First-principles data

We ran M06-2X on SiCl₄ in No. 217 and found that its calculated smallest direct gap is 10.33 eV and its median energy of the optical transitions is 15.27 eV. When La2YMn4Sn4 in Immm is calculated with DFT (r2SCAN) (remark: not the ground state), the density of states within about 0.4 eV of the Fermi level is 0.691 states/eV per atom, the spin polarisation near the Fermi level is -59.74 % and the largest spin moment on one atom is 3.812 μB. We ran DFT (r2SCAN) on MgInAsSe in No. 160 and found that its elastic Debye temperature is 249.1 K. When K2CuCoH6 in P-3m1 is calculated with vdW-DF3-opt1 (remark: doubtful), the hole mass (harmonic mean over directions) is 1.881 m_e. We ran TASK on Zn₂LaSi₂ in No. 123 and found that its density of states within about 0.2 eV of the Fermi level is 0.258 states/eV per atom. We ran SCAN on HfFe₆Ge₆ in No. 191 (-2.4% equibiaxial strain in (101̄0)) and found that its density of states within about 0.4 eV of the Fermi level is 0.539 states/eV per atom, its spin polarisation near the Fermi level is -18.52 % and its largest spin moment on one atom is 2.184 μB. In experiments on HfFe6Ge6 (P6/mmm), the ordered moment is 1.9 μB (for Fe, at a low temperature, by neutron diffraction, on a powder). We ran DFT (r2SCAN) on Ti2Co3Al in P4/mmm and found that its calculated band gap is 0.00 eV. We ran DFT-PBEsol on NiRh3Co4 in P4mm (-2.25% uniaxial strain along [110]) and found that its density of states within about 0.2 eV of the Fermi level is 1.442 states/eV per atom, its spin polarisation near the Fermi level is -21.31 %, its largest spin moment on one atom is 1.658 μB, its energy relative to the unstrained cell is 4.491 meV/atom and its uniaxial stress, positive in tension is -5.325 GPa. When SnCdGe₂As₄ in No. 1 is calculated with DFT (LDA) (remark: doubtful: it includes the strain energy of another functional's geometry), the formation energy is 0.06 eV per atom. When CaGeC2O6 in R-3 (on the lattice of CaSnC2O6) is calculated with hybrid DFT (HSE06), the calculated band gap is 5.02 eV. When TiVPtSe₆ in No. 8 is calculated with vdW-DF-cx, the magnetic moment is 0.11 μB per atom. When BeMg₂SeTe₂ in No. 44 is calculated with mBJ, the hole mass (harmonic mean over directions) is 0.749 m_e. We ran DFT (r2SCAN) on TiFeIr6 in P-6m2 (remark: not the ground state) and found that its volume is 14.0 Å³ per atom. When V₁₀Os in No. 12 is calculated with hybrid DFT (HSE06), the formation energy is -0.20 eV per atom. When Nb₄AgAlC₂ in No. 187 is calculated with TPSS, the calculated band gap is 0.00 eV. We ran PET-OMat-S (machine-learned potential) on Pt₂NiSn in No. 123 and found that its formation energy is -0.35 eV per atom. When V₁₅Fe in No. 65 (external pressure of 8 GPa) is calculated with DFT-PBEsol, the volume is 12.2 Å³ per atom. We ran r2SCAN+SOC on BaLa₅S₈ in No. 82 and found that its density of states within about 0.4 eV of the Fermi level is 0.618 states/eV per atom. We ran r2SCAN+D3(BJ) on AgCd₂AlSe₄ in No. 25 (remark: doubtful: it includes the strain energy of another functional's geometry) and found that its energy relative to the I-42m order is 63.47 meV/atom. We ran DFT (LDA) on wurtzite ZnSe (wurtzite starting geometry) and found that its calculated smallest direct gap is 1.065 eV. Measurements on it find a band gap of 2.8 eV (wurtzite). We ran MS1 on NiAs-type ScTe in No. 194 (uniaxial [112̄0] strain of -0.8%) and found that its volume is 25.7 Å³ per atom. We ran DFT (r2SCAN) on RuNi3Pt2 in P3m1 and found that its density of states within about 0.2 eV of the Fermi level is 1.086 states/eV per atom, its spin polarisation near the Fermi level is -37.48 % and its largest spin moment on one atom is 0.896 μB. We ran DD-r2SCANH on AsSI in No. 2 and found that its calculated smallest direct gap is 2.231 eV. We ran DFT-PBEsol on Hf₂Cu₂PbSiAs₂ in No. 115 and found that its density of states within about 0.2 eV of the Fermi level is 0.133 states/eV per atom, its shear modulus (Hill average) is 67.58 GPa, its Young's modulus (Hill average) is 172.0 GPa, its elastic constant C11 is 219.2 GPa, its elastic constant C12 is 88.59 GPa and its elastic constant C13 is 86.39 GPa.